1. AlSc2N3 (C2/m, no. 12): PET-OMat-S (machine-learned potential) volume 10.6 Å^3/atom
2. delafossite PdCoO2, (11-20)-oriented surface, 8.6 Å film: DFT (PBE) density of electronic states g(E) within roughly 0.2 eV on either side of the Fermi level 0.516 states/eV per atom
3. TiSnSe4 (P3m1), Cl substituting for Se (site 3 of 4), 1 in 16: DFT-LDA (remark: doubtful) total magnetic moment per cell 0.481 μB, maximum atom-resolved spin moment 0.113 μB
4. NiH, (001) film, about 9 Å thick, with Co for the outermost Ni: DFT-LDA density of electronic states g(E) within roughly 0.2 eV on either side of the Fermi level 0.836 states/eV per atom, electron spin polarization in an energy window around EF -65.67 %, maximum atom-resolved spin moment 1.270 μB
5. kalsilite (KAlSiO4) (P63), Sb substituting for Si, 1 in 6: r2SCAN+rVV10 (remark: doubtful: it includes the strain energy of another functional's geometry) energy of substitution 6.87 eV
6. AlGaAs2 (Cm, no. 8): PBEsol+D3 ΔH_mix relative to GaAs (P63mc) and AlAs (P63mc) 3.017 meV/atom
7. HgZnS2 (R3m), (11-20) surface, 5.9 Å film: DFT (PBEsol) conduction band minimum below the vacuum level 4.29 eV
8. FeTaO4 (Cmcm): r2SCAN meta-GGA ρ_calc 6.407 g/cm^3, average nearest-neighbor distance ⟨dNN⟩ 1.869 angstrom, unit-cell parameter a 5.813 angstrom, unit-cell parameter b 8.670 angstrom, c 6.187 angstrom, mean nearest-neighbour (NN) distance of tantalum for a coordination number of 4 1.862 angstrom
9. 3R-MoSSe (R3m): DFT-LDA calculated band gap 0.65 eV; vs experiment: MoSSe (P3m1): optical gap = 1.78 eV (film, 1 layer, 0 K, photoluminescence of the neutral exciton)
10. 4H-silicon carbide, (10-10)-oriented surface, 5.4 Å film, hydrogen-capped: DFT (PBEsol) valence band maximum below the vacuum level 5.08 eV
11. boron nitride (BN) (P-6m2, no. 187), two-dimensional structure, 3 layers: HSE06@PBE calculated band gap 5.75 eV; vs experiment: BN (P-6m2): optical gap = 6.1 eV (film, 1 layer, 10 K, deep-UV reflectance and photoluminescence)
12. FeB-type TiSi (Pnma), (100) surface, 9.8 Å film: DFT (PBE) work function φ 2.98 eV